Calculated properties

DFT-r2SCAN predicts that NiCo$_{4}$S$_{8}$ (#216) has a shear modulus G of 42.5 GPa, a Young's modulus E of 107 GPa, a Poisson's ratio σ of 0.26, a density of 4.53 g cm⁻³, a bulk modulus of elasticity of 74.6 GPa and a universal anisotropy index (5G_V/G$_{R}$ + K$_{V}$/K$_{R}$ − 6) of 0.01.
r2SCAN+U gives Ni3TiSb2(PO4)6 (R3) a shear modulus G of 46.7 GPa, a Young's modulus E of 121 GPa, a Poisson's ratio σ of 0.30, a density of 3.83 g cm⁻³, a bulk modulus of elasticity of 100 GPa and a universal anisotropy index (5G_V/G$_{R}$ + K$_{V}$/K$_{R}$ − 6) of 0.24.
DFT-r2SCAN gives YPt$_{2}$CuAl (#119) a shear modulus G of 30.6 GPa, a Young's modulus E of 85.5 GPa, a Poisson's ratio σ of 0.40, a density of 10.7 g cm⁻³, a bulk modulus of elasticity of 133 GPa and a universal anisotropy index (5G_V/G$_{R}$ + K$_{V}$/K$_{R}$ − 6) of 0.34.
r2SCAN+rVV10 predicts that ZnInGaTe4 (I-4) has a shear modulus G of 19.9 GPa, a Young's modulus E of 50.1 GPa, a Poisson's ratio σ of 0.26, a density of 5.70 g cm⁻³, a bulk modulus of elasticity of 34.9 GPa and a universal anisotropy index (5G_V/G$_{R}$ + K$_{V}$/K$_{R}$ − 6) of 0.86.
DFT-r2SCAN predicts that Sr$_{2}$Ca$_{2}$IrO$_{6}$ (#5) has a shear modulus G of 47.9 GPa, a Young's modulus E of 126 GPa, a Poisson's ratio σ of 0.32, a density of 5.95 g cm⁻³, a bulk modulus of elasticity of 112 GPa and a universal anisotropy index (5G_V/G$_{R}$ + K$_{V}$/K$_{R}$ − 6) of 1.1.
DFT-r2SCAN gives CaAl$_{2}$F$_{8}$ (#15) a shear modulus G of 25.9 GPa, a Young's modulus E of 65.9 GPa, a Poisson's ratio σ of 0.27, a density of 3.03 g cm⁻³, a bulk modulus of elasticity of 31.6 GPa and a universal anisotropy index (5G_V/G$_{R}$ + K$_{V}$/K$_{R}$ − 6) of 3.7.
DFT-r2SCAN predicts that Ca6Mg23 (Fm-3m) has a shear modulus G of 19.9 GPa, a Young's modulus E of 49.6 GPa, a Poisson's ratio σ of 0.25, a density of 1.72 g cm⁻³, a bulk modulus of elasticity of 32.9 GPa and a universal anisotropy index (5G_V/G$_{R}$ + K$_{V}$/K$_{R}$ − 6) of 0.95.
DFT-r2SCAN gives Rb2Cu(SO4)2·6H2O (P21/c) a shear modulus G of 10.2 GPa, a Young's modulus E of 27.1 GPa, a Poisson's ratio σ of 0.33, a density of 2.61 g cm⁻³, a bulk modulus of elasticity of 26.7 GPa and a universal anisotropy index (5G_V/G$_{R}$ + K$_{V}$/K$_{R}$ − 6) of 0.79. In the lab, Rb2Cu(SO4)2·6H2O (P21/c) shows a density of 2.57 g/cm³.
r2SCAN+rVV10 gives ordered TaTe$_{1.5}$Se$_{0.5}$ (#187) a shear modulus G of 25.2 GPa, a Young's modulus E of 62.3 GPa, a Poisson's ratio σ of 0.24, a density of 8.69 g cm⁻³, a bulk modulus of elasticity of 33.8 GPa and a universal anisotropy index (5G_V/G$_{R}$ + K$_{V}$/K$_{R}$ − 6) of 2.8.
DFT-r2SCAN gives HfZr$_{2}$Ni$_{2}$Pd$_{2}$As$_{4}$ (#6) a shear modulus G of 62.1 GPa, a Young's modulus E of 162 GPa, a Poisson's ratio σ of 0.31, a density of 8.74 g cm⁻³, a bulk modulus of elasticity of 138 GPa and a universal anisotropy index (5G_V/G$_{R}$ + K$_{V}$/K$_{R}$ − 6) of 0.11.
DFT-r2SCAN predicts that Ca$_{3}$Mg$_{2}$Zn$_{7}$ (#166) has a shear modulus G of 32.8 GPa, a Young's modulus E of 81.4 GPa, a Poisson's ratio σ of 0.24, a density of 4.40 g cm⁻³, a bulk modulus of elasticity of 52.4 GPa and a universal anisotropy index (5G_V/G$_{R}$ + K$_{V}$/K$_{R}$ − 6) of 0.16.
DFT-r2SCAN gives Ba2Ca(BO3)2 (C2/m) a shear modulus G of 37.9 GPa, a Young's modulus E of 99.2 GPa, a Poisson's ratio σ of 0.31, a density of 4.72 g cm⁻³, a bulk modulus of elasticity of 79.2 GPa and a universal anisotropy index (5G_V/G$_{R}$ + K$_{V}$/K$_{R}$ − 6) of 1.9.
DFT-r2SCAN predicts that Ca$_{6}$Pt$_{2}$N (#14) has a shear modulus G of 20.7 GPa, a Young's modulus E of 53.4 GPa, a Poisson's ratio σ of 0.29, a density of 4.63 g cm⁻³, a bulk modulus of elasticity of 42.2 GPa and a universal anisotropy index (5G_V/G$_{R}$ + K$_{V}$/K$_{R}$ − 6) of 0.44.
r2SCAN+U gives Ni$_{3}$Ti(PO$_{4}$)$_{4}$ (#6) a shear modulus G of 55.3 GPa, a Young's modulus E of 129 GPa, a Poisson's ratio σ of 0.17, a density of 3.81 g cm⁻³, a bulk modulus of elasticity of 64.9 GPa and a universal anisotropy index (5G_V/G$_{R}$ + K$_{V}$/K$_{R}$ − 6) of 0.24.
DFT-r2SCAN gives La$_{2}$RhAu$_{2}$ (#12) a shear modulus G of 16.6 GPa, a Young's modulus E of 46.4 GPa, a Poisson's ratio σ of 0.39, a density of 10.3 g cm⁻³, a bulk modulus of elasticity of 70.8 GPa and a universal anisotropy index (5G_V/G$_{R}$ + K$_{V}$/K$_{R}$ − 6) of 1.7.
DFT-r2SCAN gives La2Ni4GeP3 (P4mm) a shear modulus G of 66.8 GPa, a Young's modulus E of 166 GPa, a Poisson's ratio σ of 0.24, a density of 7.08 g cm⁻³, a bulk modulus of elasticity of 101 GPa and a universal anisotropy index (5G_V/G$_{R}$ + K$_{V}$/K$_{R}$ − 6) of 1.1.
r2SCAN+rVV10 gives 3R-MoTe2 (R3m) a shear modulus G of 26.8 GPa, a Young's modulus E of 65.5 GPa, a Poisson's ratio σ of 0.22, a density of 7.53 g cm⁻³, a bulk modulus of elasticity of 31.9 GPa and a universal anisotropy index (5G_V/G$_{R}$ + K$_{V}$/K$_{R}$ − 6) of 2.4. Experimentally, MoTe2 (P63/mmc) has a bulk modulus of 39.41 GPa (powder, synchrotron X-ray diffraction in a diamond anvil cell). Experimentally, MoTe2 (hexagonal, P63/mmc) has a density of 7.78 g/cm³ (powder, theoretical density from lattice constants).
r2SCAN+rVV10 gives brannerite-type magnesium metavanadate (#12) a shear modulus G of 30.6 GPa, a Young's modulus E of 75.2 GPa, a Poisson's ratio σ of 0.23, a density of 3.33 g cm⁻³, a bulk modulus of elasticity of 28.0 GPa and a universal anisotropy index (5G_V/G$_{R}$ + K$_{V}$/K$_{R}$ − 6) of 6.0.
DFT-r2SCAN predicts that M'-europium orthotantalate has a shear modulus G of 72.8 GPa, a Young's modulus E of 189 GPa, a Poisson's ratio σ of 0.29, a density of 8.65 g cm⁻³, a bulk modulus of elasticity of 149 GPa and a universal anisotropy index (5G_V/G$_{R}$ + K$_{V}$/K$_{R}$ − 6) of 0.24.
r2SCAN+rVV10 gives Ba$_{3}$YInS$_{6}$ (#167) a shear modulus G of 31.1 GPa, a Young's modulus E of 78.4 GPa, a Poisson's ratio σ of 0.26, a density of 4.61 g cm⁻³, a bulk modulus of elasticity of 54.6 GPa and a universal anisotropy index (5G_V/G$_{R}$ + K$_{V}$/K$_{R}$ − 6) of 0.21.
DFT-r2SCAN gives La$_{3}$In$_{2}$Ga$_{4}$ (#12) a shear modulus G of 47.5 GPa, a Young's modulus E of 115 GPa, a Poisson's ratio σ of 0.21, a density of 6.59 g cm⁻³, a bulk modulus of elasticity of 63.3 GPa and a universal anisotropy index (5G_V/G$_{R}$ + K$_{V}$/K$_{R}$ − 6) of 0.16.
DFT-r2SCAN predicts that NiIrZn2 (P4/mmm) has a shear modulus G of 83.9 GPa, a Young's modulus E of 221 GPa, a Poisson's ratio σ of 0.32, a density of 12.5 g cm⁻³, a bulk modulus of elasticity of 201 GPa and a universal anisotropy index (5G_V/G$_{R}$ + K$_{V}$/K$_{R}$ − 6) of 1.6.
DFT-r2SCAN gives Sc$_{2}$Mg$_{2}$Pd (#139) a shear modulus G of 35.7 GPa, a Young's modulus E of 89.9 GPa, a Poisson's ratio σ of 0.26, a density of 3.85 g cm⁻³, a bulk modulus of elasticity of 60.8 GPa and a universal anisotropy index (5G_V/G$_{R}$ + K$_{V}$/K$_{R}$ − 6) of 0.67.
DFT-r2SCAN predicts that RhIr3Ga4 (P4/mmm) has a shear modulus G of 63.6 GPa, a Young's modulus E of 175 GPa, a Poisson's ratio σ of 0.38, a density of 14.4 g cm⁻³, a bulk modulus of elasticity of 236 GPa and a universal anisotropy index (5G_V/G$_{R}$ + K$_{V}$/K$_{R}$ − 6) of 0.35.